crystal, space group, system, theory, result, experiment
Sc3BiO6, R3, "neutral Sc vacancy (site 2 of 3), 40-atom cell", PW91, calculated largest spacing between adjacent energy levels near the Fermi level 2.632 eV; calculated HOMO-LUMO energy gap ΔEHL 0.061 eV, -
BiSb₃Te₆, -, "P incorporated on the Te sublattice (site 5 of 6) in a sheet, site fraction 1/12", PBE+D3, calculated largest spacing between adjacent energy levels near the Fermi level 0.903 eV; calculated HOMO-LUMO energy gap ΔEHL 0.000 eV, -
8H-zinc sulfide, -, -, HSE06@PBE, calculated largest spacing between adjacent energy levels near the Fermi level 3.175 eV; calculated HOMO-LUMO energy gap ΔEHL 3.175 eV, band gap 3.83 eV (8H)
Cd₂HgS₂Se, "P3m1, #156", "neutral antisite Hg on the Se sublattice, +1.6% biaxial strain in the (0001) plane of the ordered structure, 24-atom supercell", hybrid DFT (HSE06), calculated largest spacing between adjacent energy levels near the Fermi level 1.333 eV; calculated HOMO-LUMO energy gap ΔEHL 0.063 eV, -
Ga2SeS, P3m1, "Te substituting for S (site 1 of 2), 1 in 8", PBE+D3(BJ), calculated largest spacing between adjacent energy levels near the Fermi level 1.028 eV; calculated HOMO-LUMO energy gap ΔEHL 1.028 eV, -
Be₃ZnO₄, "I4̄2m, #121", "Li incorporated on the Be sublattice (site 1 of 2), +0.5% biaxial strain in the (001) plane, 1/15 doping", PBE+D3(BJ), calculated largest spacing between adjacent energy levels near the Fermi level 4.256 eV; calculated HOMO-LUMO energy gap ΔEHL 0.000 eV, -
tetragonal lanthanum niobate, -, "neutral Ar interstitial, 24 atoms/cell", WC, calculated largest spacing between adjacent energy levels near the Fermi level 3.390 eV; calculated HOMO-LUMO energy gap ΔEHL 3.390 eV, "LaNbO4 (C2/c): optical gap 4.35 eV (from a fit that allows for excitons, at an unstated temperature, by diffuse reflectance, on a powder)"
Y2TaNbO8, P2, -, HSE06@PBE, calculated largest spacing between adjacent energy levels near the Fermi level 5.599 eV; calculated HOMO-LUMO energy gap ΔEHL 5.599 eV, -
wurtzite GaN, P63mc, -, DFT (LDA), calculated largest spacing between adjacent energy levels near the Fermi level 1.974 eV; calculated HOMO-LUMO energy gap ΔEHL 1.974 eV, "band gap 3.5 eV (wurtzite, 300 K)"
Ba₂ZrPbO₆, "Fm3̄m, #225", "neutral antisite Pb on the Ba sublattice, 40 atoms/cell", DFT (PBE), calculated largest spacing between adjacent energy levels near the Fermi level 2.510 eV; calculated HOMO-LUMO energy gap ΔEHL 2.510 eV, -
scandium aluminate, "R3, #146", -, WC, calculated largest spacing between adjacent energy levels near the Fermi level 4.515 eV; calculated HOMO-LUMO energy gap ΔEHL 4.515 eV, -
Hf₃GeO₈, "P4̄3m, #215", -, DFT (LDA), calculated largest spacing between adjacent energy levels near the Fermi level 4.139 eV; calculated HOMO-LUMO energy gap ΔEHL 4.139 eV, -
W4S7Se, Pm, -, DFT (r2SCAN), calculated largest spacing between adjacent energy levels near the Fermi level 0.961 eV; calculated HOMO-LUMO energy gap ΔEHL 0.961 eV, -
W3MoSe4Te4, Pmm2, "Bi substituting for Te (next to 1 Mo and 2 W), 12.5% Bi", AM05, calculated largest spacing between adjacent energy levels near the Fermi level 0.551 eV; calculated HOMO-LUMO energy gap ΔEHL 0.000 eV, -
ordered Ge₀.₅Si₀.₅O₂, "P2₁/c, #14", -, LAK, calculated largest spacing between adjacent energy levels near the Fermi level 4.102 eV; calculated HOMO-LUMO energy gap ΔEHL 4.102 eV, -
boron nitride, "Cmc2₁, #36", "neutral N monovacancy, +1% biaxial strain in the (112̄0) plane, 32-atom supercell", PBE0@PBE, calculated largest spacing between adjacent energy levels near the Fermi level 3.409 eV; calculated HOMO-LUMO energy gap ΔEHL 1.841 eV; net μ_spin per cell 1 μB; highest spin moment of any atom 0.147 μB, "undoped BN (hexagonal, P63/mmc): band gap 5.97 eV (bulk)"